Computed values

LaCo4Si3P9 in R3 was studied in DFT-r2SCAN, where its formation energy equals -0.60 eV/atom.
Zn2I3Cl in C2 was studied in r2SCAN+rVV10, where its formation energy equals -0.84 eV/atom.
HgZnSe2 in P-4m2 was studied in r2SCANh, where its volume equals 25.8 Å³/atom.
Within DFT-r2SCAN, Hf2InB in P63/mmc is found to have a formation energy of -0.51 eV/atom.
Within a calculation of effective masses (r2SCAN on HSE06+D3's structure, without spin-orbit coupling), NaGaTe2 in I4/mcm is found to have a mean hole mass of 0.49 mₑ, a density-of-states mass of the electrons of 0.20 mₑ, an electron mass in the lightest direction of 0.19 mₑ, an electron mass in the heaviest direction of 0.21 mₑ, an electrons' distance to the next band at their edge of 3.20 eV and a density-of-states mass of the holes of 1.37 mₑ.
Within r2SCAN+D4, GaTeCl in Pnnm is found to have a volume of 29.0 Å³/atom. Experiment gives it a volume of 28.80 Å³/atom (diffraction).
niobium(IV) carbide in P63/mmc was studied in DFT-r2SCAN, where its magnetic moment equals 0.00 μB/atom.
Within DFT-r2SCAN, LiCa2AsO in Ima2 is found to have a formation energy of -1.89 eV/atom.
Y2PtH4 in I4/mmm was studied in DFT-r2SCAN, where its magnetic moment equals 0.00 μB/atom.
Within phonons alone in PBEsol, at 300 K, ThSnSe in P4/nmm is found to have a mean free path of electrons at 300 K of 17.4 nm.
LiCa3SiCl3 in Pm-3m was studied in DFT-HSE06, where its theoretical least direct gap equals 0.63 eV.
Within DFT-PBEsol, Li3BiBrCl5 in P1 is found to have a formation energy of -1.48 eV/atom.
Within r2SCAN+rVV10, LiSnSe2 in I41/amd is found to have a formation energy of -0.81 eV/atom.
Within DD-r2SCANH with spin-orbit coupling, γ-tellurium dioxide is found to have a theoretical band gap of 4.88 eV. When TeO2 (α, P41212) is measured, the optical gap is 3.75 eV.
Within r2SCAN, of the electrons alone, at long wavelengths, lithium trifluoroberyllate in Cc is found to have a birefringence of 0.011 and a refractive index of 1.313. As measured, LiBeF3 (phase not stated) has a refractive index of 1.35.
CuCd in Fd-3m was studied in DFT-r2SCAN, where its volume equals 15.9 Å³/atom.
Within DFT-r2SCAN, LaAgTa2O7 in I-4m2 is found to have a magnetic moment of 0.00 μB/atom.
Within r2SCAN+rVV10, KI2O5F in Cm is found to have a magnetic moment of 0.00 μB/atom.
Sc2S2BrCl in Pmm2 was studied in DFT-HSE06, where its theoretical band gap equals 3.03 eV.
Ca2AsH in Cmcm was studied in DFT-HSE06, where its formation energy equals -1.05 eV/atom.
Within DFT-r2SCAN, Li5BeGeSi in P-6m2 is found to have a density of 1.98 g/cm³, a cohesive energy of 2.75 eV/atom and a states at Fermi level of 0.185 per eV per atom.
Within DFT-PBEsol, Y3CS2 in P-3m1 is found to have a formation energy of -1.64 eV/atom.
Within DFT-r2SCAN, Y2Ir2AlGe3 in Immm is found to have a volume of 19.0 Å³/atom.
Cs2K2ZnSb2 in R-3m was studied in r2SCAN+rVV10, where its volume equals 46.0 Å³/atom.
Within an independent-particle absorption spectrum (r2SCAN, shifted to HSE06's gap), niobium dioxyfluoride in Imma is found to have a birefringence at 589 nm of 0.782, a refractive index at 589 nm of 2.25 and a theoretical height of the onset of absorption above the band gap of 0.35 eV.
Within DFT-r2SCAN, YbYSn4 in Amm2 is found to have a density of 7.77 g/cm³, an energy above competing phases of 17 meV/atom, a cohesive energy of 3.77 eV/atom and a states at Fermi level of 0.73 per eV per atom.
MnRhBe2 in Fm-3m was studied in DFT-r2SCAN, where its density equals 6.92 g/cm³, its energy above competing phases equals 4 meV/atom, its cohesive energy equals 4.56 eV/atom and its states at Fermi level equals 0.25 per eV per atom.
Within r2SCAN+rVV10, NaPa2TaO8 in C2 is found to have a volume of 12.3 Å³/atom.
ThP2 in Pnma was studied in DFT-r2SCAN, where its volume equals 22.0 Å³/atom.
Hf2V2AlC2N in P63/mmc was studied in DFT-r2SCAN, where its spin polarisation of the current, negative for the minority spin equals 0.0 %, its lowest plasma frequency of any direction equals 1.13 eV, its highest plasma frequency of any direction equals 1.36 eV, its resistivity times mean free path equals 56.0 10⁻¹⁶ Ω m², its resistivity times mean free path, along the best axis equals 49.9 10⁻¹⁶ Ω m² and its resistivity times mean free path, along the worst axis equals 74.4 10⁻¹⁶ Ω m².
Within Boltzmann equation in PET-MAD, on a structure that the potential relaxed and DFT didn't, Ba2ZnTeO6 in C2/m (temperature: 300) is found to have a share of the lattice thermal conductivity that is tunnelling between modes at 300 K by the Boltzmann equation in a learned potential of 41 %, a share of the heat-carrying phonons' scattering that is by four-phonon collisions at 300 K by the Boltzmann equation in a learned potential of 22 % and a free path beyond which half of the heat is carried at 300 K by the Boltzmann equation in a learned potential of 2.8 nm.
La2ZnGeN4 in P21/m was studied in DFT-HSE06, where its theoretical least direct gap equals 1.84 eV.